Simulation summary

Crystal & Space group & Case & Theory & Bulk modulus [GPa] & experiment \\
\hline
rhombohedral ordered Ge$_{1.5}$Si$_{1.5}$N$_4$ & R3, no. 146 & - & DFT (PBEsol) & 229 & - \\
monoclinic ordered Mg$_{0.5}$Cd$_{0.25}$Zn$_{0.25}$S & C2/m, no. 12 & - & DFT (PBEsol) & 84 & - \\
cubic Br1 Na1 & Fm-3m, no. 225 & cell parameters taken from AgBr & optB88-vdW & 31 & unstrained Br1 Na1 (Fm-3m): bulk modulus = 22.6 GPa (4.2 K) \\
wurtzite CdO & P6$_3$mc, no. 186 & - & r2SCAN meta-GGA & 101 & CdO (Fm-3m): bulk modulus = 150 GPa (powder, high-pressure X-ray diffraction) \\